TiSi (space group No. 65), neutral Ti vacancy, 32 atoms per supercell
functional: DFT (LDA)
electronic density of states near the Fermi level (within about 0.4 eV): 0.671 states/eV per atom

Cd2SnSe3 (space group No. 164), Li dopant on a Sn site, 1-in-4 replacement
functional: DFT-PBE
electronic density of states near the Fermi level (within about 0.4 eV): 0.162 states/eV per atom

Si3H, 2D form
functional: PW91
calculated lowest direct bandgap: 1.813 eV

Pd3PtTe4 (space group P-3m1), (10-10) surface, 10.8 Å film
functional: DFT-PBE
remark: doubtful
electronic density of states near the Fermi level (within about 0.2 eV): 0.501 states/eV per atom

InGaAl5As7 (space group No. 1), neutral As vacancy (site 7 of 7), 28 atoms per supercell
functional: DFT-PBEsol
remark: doubtful
total spin moment m_s of the cell: 0.447 Bohr magnetons
largest on-site spin moment: 0.171 Bohr magnetons

wolframite-type ScNbO4, (001) surface plane, 7.6 Å slab
functional: DFT-PBE
IP: 6.48 eV

LiAsSe2 (space group No. 12), (110) surface plane, 10.8 Å slab
functional: DFT-PBE
CBM depth below vacuum: 4.53 eV

ordered MgS0.5Se0.5 (space group No. 156), (11-20) surface plane, 10.3 Å slab
functional: DFT-PBE
IP: 6.22 eV

ordered TiSi0.5Ge0.5 (space group No. 47), As dopant on a Ge site, 1-in-8 replacement
functional: DFT-PBEsol
unit-cell edge length a: 3.606 angstrom
cell length b: 3.735 angstrom
lattice parameter c: 4.440 angstrom
mean dopant-site bond length (CN = 12): 2.811 angstrom
volume change per atom: 0.560 %

Si7C (space group No. 215), B dopant on a C site, 1-in-4 replacement
functional: PET-OMat-S (machine-learned potential)
substitutional energy: -0.73 eV

TaNbP2 (space group Cm), (010) surface, 8.3 Å film
functional: DFT-r2SCAN
calculated E_gap: 0.00 eV

GaTeCl (space group No. 58), 2D form, 1-layer
functional: PBE+D3(BJ)
CBM depth below vacuum: 4.20 eV

cubic Laves phase CaAl2, Ga dopant on an Al site, 1-in-16 replacement
functional: LAK
remark: doubtful: it includes the strain energy of another functional's geometry
substitutional energy: -0.19 eV

PdCo3Si8 (space group Cmmm)
functional: DFT (LDA)
atomic volume: 12.9 Å^3/atom

M'-type YTaO4, neutral Li interstitial, 24 atoms per supercell
functional: DFT-PBE
greatest distance moved by any host atom: 0.243 angstrom

CaMgRb2F6 (space group No. 225)
functional: PET-MAD-S 1.6+D3(BJ) (machine-learned potential)
shear modulus (VRH average): 35.56 GPa
Hill-averaged Young's modulus: 90.47 GPa
highest Gamma-point phonon wavenumber of the calculated cell: 488.2 cm^-1
Poisson's ratio (Voigt–Reuss–Hill average): 0.272
longitudinal acoustic velocity (polycrystalline average): 5.433 km/s
transverse elastic wave velocity in the polycrystal: 3.041 km/s

YIn2N3 (space group No. 71), (010) surface plane, 9.6 Å slab
functional: DFT-PBEsol
IP: 4.11 eV

B1 SrSe
functional: DFT-PBEsol
longitudinal acoustic velocity (polycrystalline average): 4.268 km/s
transverse elastic wave velocity in the polycrystal: 2.511 km/s
elastic Debye temperature θ_D: 267.1 K

Ce2O3, thin (0001)-oriented layer, ~12 Å thick, outermost O replaced by Se
functional: DFT-PBEsol
net spin moment: 0.34 Bohr magnetons per atom

ordered Sn0.5Ge0.5Se (space group No. 26), 2D form, 2-layer
functional: DFT (LDA)
remark: doubtful
CBM depth below vacuum: 4.30 eV

Na2CuInP2, thin (001)-oriented layer, ~7 Å thick, outermost Na replaced by Hg
functional: DFT-PBE
vacuum work function: 4.94 eV

ordered Cd0.75Zn0.25O (space group No. 12), (010) surface plane, 8.2 Å slab
functional: DFT-PBE
calculated E_gap: 0.00 eV
expt.: bulk Cd0.75Zn0.25O (alloy, Fm-3m): optical gap 2.8 eV

ordered Hf0.5Ti0.5GeSi (space group No. 5)
functional: DFT-PBE
formation energy per atom: -0.44 eV/atom

Au3PS3 (space group R3c)
functional: DFT-PBEsol
elastic Debye temperature θ_D: 120.6 K